Computed values

compound  symmetry  case  method  result  expt.
HfMoO4(TeO3)  P3m1  compare: mixture  RPBE  GGA-RPBE atomic volume 22.19 Å³/atom; E_form (GGA-RPBE) -1.994 eV/atom  -
rhombohedral GaNi₃Li₄Ge₂  No. 160  compare: mixture  RPBE  GGA-RPBE atomic volume 13.23 Å³/atom; E_form (GGA-RPBE) -0.348 eV/atom  -
triclinic Mo₂CuGdK₂O₁₀  No. 2  compare: mixture  RPBE  GGA-RPBE atomic volume 17.62 Å³/atom; E_form (GGA-RPBE) -1.965 eV/atom; largest magnetic moment on any atom in GGA-RPBE 6.82 Bohr magnetons  -
cubic Al₂PtLi  No. 225  compare: elements  RPBE  GGA-RPBE atomic volume 14.40 Å³/atom; E_form (GGA-RPBE) -0.802 eV/atom  volume = 13.44 Å³/atom (diffraction)
CsK2Sb  Fm-3m  compare: elements  RPBE  GGA-RPBE atomic volume 45.44 Å³/atom; E_form (GGA-RPBE) -0.353 eV/atom  -
monoclinic NbCuO₃  No. 12  compare: unasked  RPBE  GGA-RPBE atomic volume 15.04 Å³/atom; E_form (GGA-RPBE) -1.854 eV/atom  volume = 13.54 Å³/atom (diffraction)
SrSe7O15  Pm  compare: mixture  RPBE  GGA-RPBE atomic volume 25.83 Å³/atom; E_form (GGA-RPBE) -0.820 eV/atom  -
cubic BiAgLi₂  No. 216  compare: mixture  RPBE  GGA-RPBE atomic volume 20.85 Å³/atom; E_form (GGA-RPBE) -0.350 eV/atom  volume = 19.10 Å³/atom (diffraction)